DFT results

HSE06 hybrid DFT gives GaCo6Fe5 in Cmmm (shear strain of +1.5% between the [001] and [010] directions) a calculated band gap of 0.00 eV.
DFT-LDA gives InMn2CuS4 in I-42m a calculated band gap of 1.00 eV.
HSE06 hybrid DFT gives PtNiLi4Se4 in Cm a calculated band gap of 1.24 eV.
HISS predicts that BaNpO3 in Pm-3m (remark: doubtful) has a calculated band gap of 0.00 eV.
r2SCAN meta-GGA gives ordered Mg0.5Zn0.5Pt3 in Fm-3m (biaxially strained by -2.4% in the (111) plane) a calculated band gap of 0.00 eV.
TASK predicts that C6H4BCl3N2Se in C2/m has a calculated band gap of 2.07 eV.
HSE06 hybrid DFT gives epsilon-FeSi (uniaxial strain ε = +3% along [110]) a calculated band gap of 1.42 eV. Experimentally, unstrained FeSi (P213) has a band gap of 0.06 eV (electrical transport).
HSE06+D3 predicts that Se2S in C2 (remark: doubtful: it relaxed to a cell whose proportions differ from the given one's by over 8%) has a calculated band gap of 2.50 eV.
r²SCAN+rVV10 gives Xe in Fm-3m (at 4 GPa) a calculated band gap of 6.66 eV. Experiment gives Xe (fcc, Fm-3m) at ambient pressure a band gap of 9.3 eV.
HSE06 hybrid DFT gives AgAu2Y3Cd2Mg in Amm2 (Amm2 ordered phase, 33% dissimilar pairs) a calculated band gap of 0.00 eV.
DD-r²SCANH predicts that MoMgO4 in I41/a has a calculated band gap of 4.53 eV. In the lab, MoMgO4 (C2/m) shows an optical gap of 4.97 eV (the energy at which the edge's Urbach tails converge, from 100 to 500 K, by optical absorption, on a single crystal).
r²SCAN+D3(BJ) predicts that C9F5N in P-1 has a calculated band gap of 2.76 eV.